Simulation summary

stannite Cu2MnSnS4, -0.75% uniaxial strain along [100] by DFT-PBE => c lattice constant 10.92 angstrom, crystal density 4.304 g/cc, mean nearest-neighbour distance 2.349 angstrom, minimum first-shell coordination distance d_min of Sn 2.479 angstrom, distance from Sn to its farthest first-shell neighbor 2.479 angstrom; vs expt.: unstrained Cu2MnSnS4 (tetragonal, I-42m): density = 4.38 g/cm³; unstrained Cu2MnSnS4 (I-42m): a = 5.517, c = 10.806 Å (single crystal, 300 K, single-crystal neutron diffraction)